Calculated properties

| formula | symmetry | case | functional | remark | result | observed |
|---|---|---|---|---|---|---|
| Zr6SiSb2 | P-62m | temperature: 1800 | PET-MAD, by classical dynamics | - | mean linear thermal expansion from 300 K to 1800 K in dynamics under a universal potential 7.6 10⁻⁶/K | - |
| aluminum nitride (AlN) | P4_2/mnm | - | HSE | - | calculated least direct gap 5.20 eV | AlN (F-43m): smallest direct gap 5.93 eV (film, spectroscopic ellipsometry) |
| vanadium oxytrifluoride (VOF3) | Imm2 | (010) surface | r²SCAN+rVV10 | - | semilocal ionisation energy 10.24 eV; semilocal electron affinity 6.99 eV | - |
| strontium oxide (SrO) | Pm-3m | (221) surface | r²SCAN | perhaps lowered by a distortion | surface energy 0.81 J/m² | - |
| (001)-oriented Y3Cu2Al9 surface | Immm | - | r²SCAN | - | surface energy 1.38 J/m² | - |
| CaMgZr12O26 | R-3 | F substituting for O | the study of a defect in HSE06 (with r²SCAN+rVV10's lattice and size correction) | - | dopant donor level below the conduction-band bottom, by HSE06 0.68 eV; defect's acceptor level by HSE06, above the valence-band top 4.79 eV; defect's deepest level by HSE06, from the nearer band edge 0.68 eV | - |
| Ba12Mg2ZrAs8Te4 | P2 | - | r²SCAN+rVV10 | - | shear modulus 19 GPa; Young's modulus 48 GPa | - |
| Ta3Au4 | P4/nmm | - | r²SCAN | - | density 17.97 g/cm³; energy above competing phases 13 meV/atom; cohesive energy 5.48 eV/atom; states at Fermi level 0.41 per eV per atom | - |
| CaAs2O6 | P-31m | - | r²SCAN+U, scaled to measurement | - | energy of Mn²⁺'s emission from r2SCAN+U 2.43 eV | - |
| (011)-oriented Be3Zn5As4I4 surface | P1 | against: water | HSE06, as a correction to r²SCAN+rVV10 | - | ionisation energy by HSE06 5.75 eV; electron affinity by HSE06 2.74 eV | - |
| Tl2GaCl9 | C222_1 | - | r²SCAN+rVV10 | - | energy of formation -1.06 eV per atom | - |
| (0001)-oriented Os3Ir surface | P6_3/mmc | - | r²SCAN | - | work function 5.41 eV | - |
| (0001)-oriented CsPd2S3 surface | R-3m | - | r²SCAN+rVV10 | - | surface energy 0.25 J/m² | - |
| stannite CuZn2GaS4 | - | - | r²SCAN | - | shear modulus 37 GPa; Young's modulus 97 GPa | - |
| Zr3CoSi3 | C2/m | - | r²SCAN | - | density 6.00 g/cm³; energy above competing phases -2 meV/atom; cohesive energy 6.04 eV/atom; states at Fermi level 0.37 per eV per atom | - |
| (01-12)-oriented Bi2(CN2)3 surface | R-3c | - | r²SCAN | - | surface energy 0.18 J/m² | - |
| zircon-type NbBO4 | - | - | r²SCANh | - | volume 8.8 Å³ per atom | volume 8.81 Å³/atom (diffraction) |
| ZnAlPSe | R3m | - | r²SCAN+rVV10 | - | calculated band gap 2.06 eV | - |
| IrSbS | Pmn21 | - | r²SCAN+rVV10 | - | energy of formation -0.56 eV per atom | - |
| TlScS2 | R-3m | - | r²SCAN | - | energy of formation -1.59 eV per atom | - |
| Y12NbCo35B24 | Cmmm | - | r²SCAN | - | density 7.35 g/cm³; cohesive energy 5.52 eV/atom; states at Fermi level 0.343 per eV per atom | - |
| (110)-oriented HfZr2O6 surface | P4_2/mnm | - | r²SCAN | - | adsorption energy of whole H2 in r2SCAN -0.23 eV | - |
| (100)-oriented MgNiIr5CdB2 surface | Cmmm | slab: large | r²SCAN | - | adsorption energy of H2O by r2SCAN -0.84 eV; adsorption energy of NH3 by r2SCAN -1.45 eV; adsorption energy of H2O less that of NH3 by r2SCAN 0.61 eV | - |
| Hg5Ga2Se8 | P-4 | - | HSE | - | net moment 0.00 μB per atom | - |